{"compound": "Ca2SnSe2S", "space_group": "Imm2, orthorhombic", "method": "r2SCAN meta-GGA", "atomic volume [A^3/atom]": 25.8}
{"compound": "Sn3GeS2Se6", "space_group": "P3m1", "system": "+0.8% biaxial strain in the (0001) plane", "method": "rVV10", "calculated E_gap [eV]": 0.00}
{"compound": "VFe2Ni", "space_group": "R-3m, rhombohedral", "method": "DFT (PBEsol)", "electronic density of states near the Fermi level (within about 0.2 eV) [states/eV per atom]": 1.268, "average Fermi velocity [10⁵ m/s]": 2.649, "degree of spin polarisation around EF [%]": -25.54, "max. atomic spin moment ms [μB]": 1.659}
{"compound": "ordered W0.8Mo0.2C", "space_group": "Amm2, orthorhombic", "method": "WC", "calculated E_gap [eV]": 0.00}
{"compound": "ZnAlPSe", "space_group": "R3m, rhombohedral", "method": "M05", "calculated min. direct gap [eV]": 4.039}
{"compound": "In4AlN5", "space_group": "Imm2", "system": "+1.2% uniaxial strain along [010]", "method": "r2SCAN meta-GGA", "strain energy per atom [meV/atom]": 1.152, "tension-positive uniaxial stress [GPa]": 2.123}
{"compound": "BiInSb2Te6", "space_group": "Cm, monoclinic", "method": "r2SCAN+D3(BJ)", "lowest q = 0 optical phonon frequency ν_opt (minus sign if imaginary) [cm⁻¹]": 35.27}
{"compound": "YGaAlN3", "space_group": "P63mc", "method": "DFT (PBEsol)", "atomic volume [A^3/atom]": 13.1}
{"compound": "RbK2NaCl4", "space_group": "P2/m, monoclinic", "method": "HSE06 hybrid DFT", "calculated E_gap [eV]": 6.14}
{"compound": "Ga5PN2Sb2", "space_group": "R3m, rhombohedral", "method": "r2SCAN meta-GGA", "theoretical density [g/cm^3]": 5.509, "average nearest-neighbour interatomic distance [Å]": 2.186, "a [Å]": 3.768, "unit-cell parameter c [Å]": 47.88, "mean N-site bond distance (CN = 4) [Å]": 2.150}
{"compound": "RbAuF4", "space_group": "Immm, orthorhombic", "method": "r2SCAN+D3(BJ)-ATM", "frequency of the highest optical mode at Γ in the computed cell [cm⁻¹]": 593.0}
{"compound": "ordered Mg0.5Zn0.5Te", "space_group": "P-4m2, tetragonal", "system": "(001) plane strained biaxially by -2.25%, remaining dimensions unchanged", "method": "HSE06 hybrid DFT", "calculated min. direct gap [eV]": 2.798}
{"compound": "BeZn2CdSe4", "space_group": "P-42m", "method": "GW (G₀W₀@PBE)", "calculated E_gap [eV]": 2.48}
{"compound": "YAlF6", "space_group": "Fm-3m", "system": "on the lattice of YGaF6", "method": "DFT (PBEsol)", "low-frequency dielectric constant": 6.0}
{"compound": "NbMo2SiC4", "space_group": "P3m1", "method": "TM", "electronic density of states near the Fermi level (within about 0.2 eV) [states/eV per atom]": 0.124}
{"compound": "IrCoAl2", "space_group": "Fm-3m", "method": "r2SCAN+rVV10", "electronic density of states near the Fermi level (within about 0.2 eV) [states/eV per atom]": 0.402, "average Fermi velocity [10⁵ m/s]": 3.376}
{"compound": "Zr2RuZn2", "space_group": "I4/mmm, tetragonal", "method": "PET-OMat-S (machine-learned potential)", "atomic volume [A^3/atom]": 17.7}
{"compound": "K2AuI", "space_group": "Fm-3m, cubic", "method": "rSCAN", "atomic volume [A^3/atom]": 35.2}
{"compound": "Hf2GaN", "space_group": "P63/mmc", "system": "+0.5% uniaxial strain along [1-100]", "method": "LAK", "electronic density of states near the Fermi level (within about 0.2 eV) [states/eV per atom]": 0.287}
{"compound": "MgSb2", "space_group": "Pna21, orthorhombic", "method": "DFT (PBEsol)", "remark": "doubtful", "one-third of the trace of the high-frequency dielectric tensor": 10.81, "polarization-averaged long-wavelength refractive index": 3.288}
{"compound": "Sc3Te2S2", "space_group": "C2/m, monoclinic", "method": "DFT (PBEsol)", "electronic density of states near the Fermi level (within about 0.4 eV) [states/eV per atom]": 0.321}
{"compound": "MgZr2C", "space_group": "R3m", "method": "r2SCAN-L", "remark": "doubtful: it includes the strain energy of another functional's geometry", "formation energy [eV per atom]": -0.53}
{"compound": "GaAlB2N4", "space_group": "Amm2, orthorhombic", "system": "(001) biaxial strain, ε = -1.5%", "method": "HSE06 hybrid DFT", "atomic volume [A^3/atom]": 8.0}
{"compound": "Sr2Sb", "space_group": "I4/mmm", "method": "r2SCAN meta-GGA", "a [Å]": 5.056, "unit-cell parameter c [Å]": 17.78, "theoretical density [g/cm^3]": 4.340, "average nearest-neighbour interatomic distance [Å]": 3.383, "average distance from Sb to its 9 nearest neighbors [Å]": 3.544, "lab value": "a = 5.002, c = 17.405 Å (diffraction)"}